First-principles data

compound  space group  method  remark  result  measured
ordered Ga0.5Al0.5P  R3m, #160  r²SCAN  -  formation energy from the elements -0.63 eV per atom  -
B5 H9 La4 O10  C2, #5  HSE06  -  total magnetic moment per atom 0.00 μ_B/atom  -
H3 Ru1 Y1  Cmcm, #63  anisotropic Eliashberg theory in r2SCAN  -  Tc within anisotropic Migdal-Eliashberg theory at the r2SCAN level 8.0 K  -
K2Au  Pnma  r²SCAN  -  formation energy from the elements -0.19 eV per atom  -
Ni1 Se1 Sn1  Pca21, #29  r²SCAN  -  total magnetic moment per atom 0.00 μ_B/atom  -
Ag1 Nd1 Po2  P212121, #19  r²SCAN  -  volume 33.8 Å^3/atom  -
Cu1 S2 Tl1 Zn1  I-4m2, #119  r2SCAN+rVV10  -  volume 19.7 Å^3/atom  -
Fe1 Li1 Si1  P21/m, #11  r²SCAN  -  largest local moment 2.26 μ_B; μ0M 0.00 T; abs((N_↑ − N_↓)/(N_↑ + N_↓)) at EF 0.0 %; lowest energy among non-FM spin configurations, referenced to FM -39.4 meV per magnetic atom  -
Ac1 K1 O6 Zr2  Cm, #8  r²SCAN  -  volume 14.3 Å^3/atom  -
Br3 Cs1 Cu2  Cmcm, #63  r²SCAN  -  volume 29.4 Å^3/atom  volume 29.52 Å³/atom (diffraction)
cinnabar HgTe  -  r2SCAN+D4  -  volume 31.5 Å^3/atom  HgTe (F-43m): volume 34.01 Å³/atom (diffraction)
Pt5TlAs  P4/mmm  r²SCAN  -  density 17.77 g/cm³; ΔE vs. competing phases 35 meV atom⁻¹; energy of cohesion 4.94 eV per atom; D(EF) 0.17 per eV per atom  -
H2 Pd1 Sr1  P42/mmc, #131  r²SCAN  -  formation energy from the elements -0.57 eV per atom  -
Bi1 Cu1 Zr1  P63/mmc, #194  r2SCAN+rVV10  -  volume 19.8 Å^3/atom  -
Cs2 F6 Ga1 Tl1  Fm-3m, #225  HSE06  -  theoretical energy band gap 6.16 eV  -
Ag2 Cl1 N1 O3  Pnma, #62  r²SCAN  -  density 4.99 g/cm³; ΔE vs. competing phases 1 meV atom⁻¹; energy of cohesion 3.30 eV per atom  -
Hg1 Li7  Pm-3, #200  PBEsol  -  volume 18.3 Å^3/atom  -
RhPS  Pmn21  G0W0@r2SCAN  -  minimum direct G0W0 band gap (r2SCAN starting point) 1.63 eV; Eg,dir − Eg (G0W0 on r2SCAN) 0.40 eV  -
Ca2 Mg5 Na1 Pd2  P4/mbm, #127  r²SCAN  -  total magnetic moment per atom 0.00 μ_B/atom  -
B3 K1 Na2 O6  Cc, #9  r²SCAN  without LO-TO splitting  maximum zone-center phonon frequency (no LO-TO splitting) 1567 cm-1  -
Hg1 P2 Pb2  P-3m1, #164  r²SCAN  -  density 7.13 g/cm³; ΔE vs. competing phases 61 meV atom⁻¹; energy of cohesion 2.55 eV per atom  -
Cs1 Cu1 I3 Na1  Cmcm, #63  r2SCAN+rVV10  -  formation energy from the elements -1.14 eV per atom  -
Cu1 Na1 Te2 Zn1  I-4m2, #119  HSE06  -  theoretical minimum direct energy gap 1.55 eV  -
orthorhombic Bi4Ti3O12  Aea2, #41  r²SCAN  -  total magnetic moment per atom 0.00 μ_B/atom  -